Compound; Space group; System; Theory; Remark; Calculated direct band gap [eV]; measured
monoclinic Ge5N8Sn; Pm; -2.4% biaxial strain in the (001) plane; LAK; -; 2.527; -
gamma-gallium(II) selenide; -; -; GW (G0W0 from PBE); -; 1.958; band gap 2.1 eV (Photoluminescence)
rhombohedral bismuth(III) telluride; R-3m; -; PBE+D3(BJ); -; 0.237; smallest direct gap 0.18 eV
trigonal Ag3BrCl5Li3; P3m1; -; LDA; -; 1.524; -
2H-CuO2Sc; -; -0.8% biaxial strain in the (0001) plane; HSE; doubtful: the step to a band edge, which was taken from another method's bands, may not hold here; 3.861; unstrained CuO2Sc (3-layer polytype, R-3m): optical gap 3.88 eV (powder, UV-vis absorption spectra)
tetragonal strontium hafnate; P4/mbm; -4.5% biaxial strain in the (110) plane, other dimensions held; PBE0@PBE; -; 6.184; SrHfO3 (Pnma): band gap 6.1 eV (film, spectroscopic ellipsometry)
tetragonal BaBrCl; P4/nmm; -; GGA-PBEsol; -; 4.282; -
tetragonal O6PbSn2Sr; I-42m; -; GGA-PBEsol; -; 1.645; -
monoclinic Cd2PbSnTe8Zn4; Pm; -; PBE+D3(BJ); -; 1.348; -
KGaSe2; I-42d; +0.8% biaxial strain in the (001) plane; GGA-PBEsol; -; 1.654; -
cubic cesium lead triiodide; Pm-3m; -; HSE06@PBE; -; 1.565; -
monoclinic AlGaSe3; Cm; -; GGA-PBEsol; -; 0.939; -
beta-NaS; P63/mmc; +1% biaxial strain in the (0001) plane; GW (G0W0 from PBE); -; 3.007; -
trigonal titanium(IV) sulfide; P-3m1; on the lattice of SnS2; LDA; -; 0.196; -
zinc-blende gallium(III) nitride; -; +2.4% biaxial strain in the (001) plane, other dimensions held; r²SCAN; -; 1.785; unstrained GaN (zincblende, F-43m): band gap 3.24 eV (300 K, direct)
monoclinic La2O8SbTa; Cm; -; HSE06+D3(BJ); -; 5.176; -